Calculated properties

* NbAgCu$_4$ (F-43m, #216): PBEsol+DMFT calculated band gap 0.00 eV
* CaPdP (P6$_3$/mmc, #194), biaxial ε$_∥$ = +2%, (10-10) plane: hybrid DFT (HSE06) calculated band gap 0.00 eV
* OsCuC5N6O (I4mm): PBEsol+U calculated band gap 1.92 eV
* carbon ditelluride (CTe$_2$) (Pbcn, #60): DFT-PBEsol calculated band gap 1.02 eV
* BaCuAg$_2$In (I4mm, #107), uniaxial ε_[001] = +3%, ε$_⊥$ = 0: DFT (r2SCAN) calculated band gap 0.00 eV
* polar orthorhombic zirconium(IV) oxide: r²SCAN0 calculated band gap 6.68 eV; vs measured: ZrO2 (phase not stated): band gap 5.6 eV
* In$_2$AgAu$_3$Sn$_3$ (P3m1, #156), +6.75% shear deformation between [11-20] and [0001]: hybrid DFT (HSE06) calculated band gap 0.00 eV
* SnGeP$_2$ (I-42d, #122): optB88-vdW calculated band gap 0.00 eV
* FeB (Cmcm), +1.5% uniaxial strain along [010], other dimensions held: PBEsol+DMFT calculated band gap 0.00 eV; vs measured: unstrained FeB (Pnma): band gap 0 eV (a metal, no gap)
* NaLi$_2$AcP$_2$ (P-3m1, #164): hybrid DFT (HSE06) calculated band gap 1.47 eV
* Ba$_2$CaSeO$_6$ (Fm-3m, #225): HSEsol calculated band gap 4.60 eV
* HfZrO$_6$ (Pm, #6): r²SCAN+D3(BJ) calculated band gap 3.92 eV
* ilmenite-type zinc metagermanate (R-3, #148), biaxial ε$_∥$ = -2.25%, (11-20) plane: hybrid DFT (HSE06) calculated band gap 4.52 eV
* Mn5Si3 (P63/mcm), +1% biaxial strain in the (0001) plane, other dimensions held: DFT-PBEsol calculated band gap 0.00 eV; vs measured: unstrained Mn5Si3 (P63/mcm): band gap 0 eV (metallic, no gap)
* Au$_4$In$_3$Sn$_3$ (P2/c, #13): DFT-PBEsol calculated band gap 0.00 eV
* BaAu2AlSn (P4/nmm), at 0.5 GPa: TM calculated band gap 0.00 eV
* Rh$_8$Au (I4/mmm, #139), in the Rh$_8$Ni lattice: WC calculated band gap 0.00 eV
* CeAuOS (Cmme), +3.6% shear strain between [010] and [001]: PBEsol+SOC calculated band gap 0.00 eV
* Ti6PdSe2 (P-62m): HSEsol calculated band gap 0.00 eV
* C$_{13}$H$_{16}$Ru (P-1, #2): r²SCAN+D3(BJ)-ATM (remark: doubtful: the cell isn't fully relaxed) calculated band gap 3.43 eV
* Nb$_4$W$_2$PtCu (R-3m, #166): hybrid DFT (HSE06) calculated band gap 0.00 eV
* AlB2-type niobium diboride (P6/mmm, #191), +4.5% shear deformation between [11-20] and [0001]: DFT (LDA) calculated band gap 0.00 eV; vs measured: unstrained NbB2 (P6/mmm): band gap 0 eV (a metal, no gap)
* Sc$_2$MnAgC (P4/mmm, #123): BLYP calculated band gap 0.00 eV
* L12 CrPt3 (Pm-3m): vdW-DF-cx calculated band gap 0.00 eV
* SnGeSTe (Pm, #6), +1.5% strain applied along the [010] axis: r²SCAN0 calculated band gap 1.60 eV
* Fe14CoNi (I4/mmm), +1% biaxial strain in the (001) plane: DFT-PBEsol calculated band gap 0.00 eV
* LaCo$_2$Zn$_2$ (I4/mmm, #139): hybrid DFT (HSE06) calculated band gap 0.00 eV
* moly disulfide (MoS$_2$) (Pa-3, #205), P = 2 GPa: PBEsol+DMFT calculated band gap 0.00 eV
* B8 aluminium arsenide: HSEsol+SOC calculated band gap 0.00 eV; vs measured: AlAs (zincblende): band gap 2.23 eV (indirect, X valley)
* MgSnPAs (I2$_1$2$_1$2$_1$, #24): r²SCANh calculated band gap 1.85 eV
* Sr$_2$SI$_2$ (R-3m, #166): LDA (VWN) calculated band gap 2.84 eV
* Cu$_2$GaFeO$_4$ (P-6m2, #187), +2.25% shear deformation between [1-100] and [0001]: PBEsol+DMFT calculated band gap 1.66 eV; vs measured: CuGa0.5Fe0.5O2 (alloy, delafossite, R-3m): optical gap 3.4 eV (film, direct)